Computed values

| Crystal | Space group | System | experiment | Functional | Remark | Highest optical phonon frequency at Γ [cm⁻¹] |
|---|---|---|---|---|---|---|
| trigonal elemental selenium (Se) | P3_121, #152 | [0001] axis strained uniaxially by -1% | unstrained Se (trigonal, P3121): highest zone-centre phonon 29.5 meV (A1 mode, Raman) | PBE+D3(BJ) | without LO-TO splitting | 205 |
| trigonal ordered AlAs0.75P0.25 | P3m1, #156 | - | - | GFN1-xTB (tight binding) | without LO-TO splitting | 414 |
| CuPt-ordered Ga0.5Al0.5As | - | [0001] axis strained uniaxially by +3.6% | - | PET-OMAD-S (machine-learned potential) | without LO-TO splitting | 342 |
| trigonal YIn2N3 | P-3m1, #164 | - | - | PET-MAD-S 1.6 (machine-learned potential) | without LO-TO splitting | 573 |
| wurtzite CdS | P63mc | - | CdS (F-43m): highest zone-centre phonon 246 cm⁻¹ (film, 4.1 nm, 100 K, in situ resonant Raman) | DFT (LDA) | without LO-TO splitting | 302 |
| gallium monophosphide (GaP) | - | - | highest zone-centre phonon 364.8 cm⁻¹ (far-infrared ellipsometry) | DFT-r2SCAN | without LO-TO splitting | 360 |
| MoSi2-type AlAu2 | I4/mmm, #139 | - | - | PET-OMat-S (machine-learned potential) | without LO-TO splitting | 182 |
| tetragonal K2NiO2 | I4/mmm, #139 | - | - | DFT-PBEsol | without LO-TO splitting | 830 |
| cubic tungstic oxide (WO3) | Pm-3m, #221 | +1.5% biaxial (001) strain at constant perpendicular cell length | - | BLYP | without LO-TO splitting | 552 |
| tetragonal MgNbC2 | P4/mmm, #123 | - | - | DFT-r2SCAN | without LO-TO splitting | 596 |
| β-H2NiO2 | - | +1.5% biaxial (0001) strain at constant perpendicular cell length | unstrained H2NiO2 (beta, brucite type, P-3m1): highest zone-centre phonon 3636 cm⁻¹ (powder, 300 K, FTIR transmission) | rev-vdW-DF2 | without LO-TO splitting | 3596 |
| orthorhombic In2GaAs3 | Imm2, #44 | same cell size and shape as In2GaP3 | - | DFT-r2SCAN | without LO-TO splitting | 293 |
| hexagonal lutetium disilicide | - | under biaxial strain of +1.5% in the (0001) plane | - | MACE-MPA-0 (machine-learned potential) | without LO-TO splitting | 396 |
| cubic palladium diselenide (PdSe2) | Pa-3, #205 | - | PdSe2 (orthorhombic puckered pentagonal layered, Pbca): highest zone-centre phonon 271.5 cm⁻¹ (300 K, Raman) | DFT-PBEsol | without LO-TO splitting | 196 |
| rock salt zirconium(III) nitride | Fm-3m, #225 | +1.5% biaxial (001) strain at constant perpendicular cell length | - | DFT-PBE | without LO-TO splitting | 472 |
| rhombohedral NaZn4Bi2 | R-3m, #166 | - | - | MACE-MPA-0 (machine-learned potential) | without LO-TO splitting | 157 |
| GaZn | P4/mmm | on the lattice of AgZn | - | DFT-r2SCAN | without LO-TO splitting | 144 |
| CsCl-type BeCo | - | - | - | DFT-PBE | without LO-TO splitting | 525 |
| orthorhombic Co5Cu3 | Fmm2, #42 | - | - | SevenNet-0 (machine-learned potential) | without LO-TO splitting | 253 |
| cubic Ni2InSb | Fm-3m, #225 | - | - | DFT-PBE | without LO-TO splitting | 144 |
| HfPtS2Se2 | Pm | -3% uniaxial strain along [010], other dimensions held | - | PBE+D3(BJ) | without LO-TO splitting | 340 |
| trigonal MgCd2BeS4 | P3m1, #156 | - | - | PET-OMat-S (machine-learned potential) | without LO-TO splitting | 588 |
| trigonal Bi2SbTe3 | P3m1, #156 | - | - | DFT (LDA) | without LO-TO splitting | 158 |
| rhombohedral IrCo3Si4 | R3, #146 | [0001] axis strained uniaxially by +1% | - | DFT-PBE | without LO-TO splitting | 413 |